formula	symmetry	case	theory	result	experimental value
antiperovskite Ca3PbO	Pm-3m	-	GGA-PBEsol	arithmetic mean of the Voigt and Reuss shear moduli 47.75 GPa; VRH Young's modulus 112.0 GPa; c11 112.0 GPa; c12 29.61 GPa; c44 52.69 GPa	-
ordered InP0.6As0.4	I-4m2, #119	-	SevenNet-0 (machine-learned potential)	arithmetic mean of the Voigt and Reuss shear moduli 24.55 GPa; VRH Young's modulus 63.73 GPa; c11 90.00 GPa; c12 33.45 GPa; c13 38.38 GPa; c33 73.36 GPa	-
AlAuCs2I6	P4/mmm, #123	-	PET-OMAD-S (machine-learned potential)	arithmetic mean of the Voigt and Reuss shear moduli 11.24 GPa; VRH Young's modulus 29.19 GPa; c11 51.28 GPa; c12 14.09 GPa; c13 12.70 GPa; c33 38.11 GPa	-
zinc-blende gallium phosphide	F-43m, #216	-	r²SCAN	arithmetic mean of the Voigt and Reuss shear moduli 57.42 GPa; VRH Young's modulus 141.7 GPa; c11 140.0 GPa; c12 62.83 GPa; c44 74.95 GPa	shear modulus = 55.3 GPa (isotropic average of measured elastic constants), Young's modulus = 142.9 GPa (zincblende, isotropic polycrystal average), C11 = 140.5 GPa (298 K), C12 = 62.53 GPa (zincblende, single crystal, 300 K, n-type, 1-8e16 cm-3), C44 = 70.47 GPa (single crystal, 300 K)
SeTe2Zn3	P3m1, #156	-	Stillinger-Weber (force field)	arithmetic mean of the Voigt and Reuss shear moduli 26.60 GPa; VRH Young's modulus 70.43 GPa; c11 113.1 GPa; c12 54.75 GPa; c13 42.90 GPa; c33 96.90 GPa	-
spinel tin nitride	Fd-3m, #227	-	DFT-LDA	arithmetic mean of the Voigt and Reuss shear moduli 116.0 GPa; VRH Young's modulus 286.8 GPa; c11 284.7 GPa; c12 129.1 GPa; c44 151.6 GPa	shear modulus = 64 GPa (γ, spinel, nanoindentation)
AlAs3Ga2	I-4m2, #119	-	GFN1-xTB (tight binding)	arithmetic mean of the Voigt and Reuss shear moduli 28.19 GPa; VRH Young's modulus 72.96 GPa; c11 100.9 GPa; c12 29.85 GPa; c13 46.53 GPa; c33 84.01 GPa	-
Be2Cr	Fd-3m, #227	at 9 gigapascals	SevenNet-l3i5 (machine-learned potential)	arithmetic mean of the Voigt and Reuss shear moduli 51.12 GPa; VRH Young's modulus 144.1 GPa; c11 425.6 GPa; c12 184.6 GPa; c44 26.29 GPa	-
cubic KCdF3	Pm-3m	-	SevenNet-0 (machine-learned potential)	arithmetic mean of the Voigt and Reuss shear moduli 19.88 GPa; VRH Young's modulus 53.05 GPa; c11 102.3 GPa; c12 28.97 GPa; c44 12.87 GPa; Poisson's ratio νH in the Hill approximation 0.334	-
rock-salt tin telluride	Fm-3m, #225	-	GGA-PBEsol	arithmetic mean of the Voigt and Reuss shear moduli 30.96 GPa; VRH Young's modulus 76.23 GPa; c11 137.6 GPa; c12 2.08 GPa; c44 17.20 GPa; Poisson's ratio νH in the Hill approximation 0.231	shear modulus = 20.8 GPa (isotropic average of measured elastic constants), Young's modulus = 51.2 GPa (ultrasonic pulse echo), C11 = 112.5 GPa (298 K), C12 = 2.1 GPa (cubic, 293 K), C44 = 9.7 GPa (single crystal), Poisson's ratio = 0.3 (ultrasonic pulse echo)
AlGa5N2P4	Cm, #8	-	MACE-MPA-0 (machine-learned potential)	arithmetic mean of the Voigt and Reuss shear moduli 38.15 GPa; VRH Young's modulus 98.16 GPa	-
AgAlCu	Imm2, #44	-	MACE-MPA-0 (machine-learned potential)	arithmetic mean of the Voigt and Reuss shear moduli 22.51 GPa; VRH Young's modulus 62.76 GPa; Poisson's ratio νH in the Hill approximation 0.394; longitudinal acoustic velocity (polycrystalline average) 4.151 km s⁻¹; polycrystalline transverse sound velocity 1.737 km s⁻¹; θD from elastic constants 238.7 K	-